First-principles data

When a (10-10) thin film of Sr6RhSb2 (thickness ≈ 8 Å, indices referred to the ordered cell, Ba substituted for the outermost Sr) is calculated with PBEsol, the mean density of states in a window of roughly ±0.2 eV centred on E_F is 0.623 states/eV per atom.
When a (10-11) slab of CaMg2P2O8 (space group #147) (3.8 Å slab) is calculated with MACE-MPA-0 (machine-learned potential), the surface energy per unit area is 0.55 J/m².
When a (110) slab of iron monoaluminide (FeAl) (space group #74) (9.6 Å slab) is calculated with rMS-RPBEl, the magnetization M is 1.09 μB per atom.
When a sheet of CaSn2S5 (space group Pmmn) (1 layer) is calculated with optB88-vdW, the electron affinity (EA) is 5.19 eV.
We ran r2SCAN on neutral V_Ba in Ba2Sr8Mg (space group #123) (33-atom host supercell, chemical potentials taken from the elemental phases) and found that its formation energy E_f is 1.13 eV.
When Al_Si (next to 4 Nb, 9 Si and 1 Ti) in TiNb2Si6 (space group #21) (sublattice concentration 1/24) is calculated with MACE-MPA-0 (machine-learned potential), the substitutional energy is 0.37 eV.
We ran SG4 on neutral V_Mo (site 2 of 2) in Nb2Mo3N5 (space group #187) (40-atom host supercell, chemical potentials taken from the elemental phases) (remark: doubtful: it includes the strain energy of another functional's geometry) and found that its formation energy E_f is 1.39 eV.
We ran r2SCAN on a (001) slab of TiNb2 (space group #139) (9.6 Å slab) and found that its surface energy per unit area is 2.48 J/m².
We ran PBEsol+DMFT on Ti2ZnO (space group #63) and found that its calculated bandgap is 0.00 eV.
When CoNi3Al3 (space group #44) is calculated with BLYP, the magnetization M is 0.13 μB per atom.
We ran r2SCAN on Li_Mg (site 2 of 3) in Mg5Sb (space group #65) (sublattice concentration 1/30) and found that its lattice parameter along the a axis is 4.404 angstrom, its unit cell dimension b is 14.00 angstrom, its c-axis length is 4.374 angstrom, its mean distance between the dopant and its 12 nearest neighbours is 3.146 angstrom and its relative change in volume per atom is -0.410 %.
We ran SevenNet-0 (machine-learned potential) on neutral P_i in CsCaP (space group #129) (48-atom host supercell, chemical potentials taken from the elemental phases) (remark: doubtful) and found that its formation energy E_f is -0.15 eV.
We ran SevenNet-l3i5 (machine-learned potential) on NbTa8 (space group I4/mmm) and found that its atomic volume is 18.3 Å³/atom.
When neutral Y_i in YCuP (space group #194) (24-atom host supercell) is calculated with mBEEF, the mean density of states in a window of roughly ±0.4 eV centred on E_F is 0.313 states/eV per atom.
When Mg4S3Te (space group P-4m2) is calculated with r²SCAN50, the median energy of optical transitions is 9.520 eV.
When W substituting for Zr in monoclinic ZrO2 (space group P21/c) (1 in 8) is calculated with HSE06, the calculated largest E_g near the Fermi energy is 2.595 eV, the calculated gap between the highest occupied and lowest unoccupied levels is 2.253 eV and the cell spin magnetic moment is 2 μ_B. As measured, undoped ZrO2 (P21/c) has a band gap of 5.5 eV.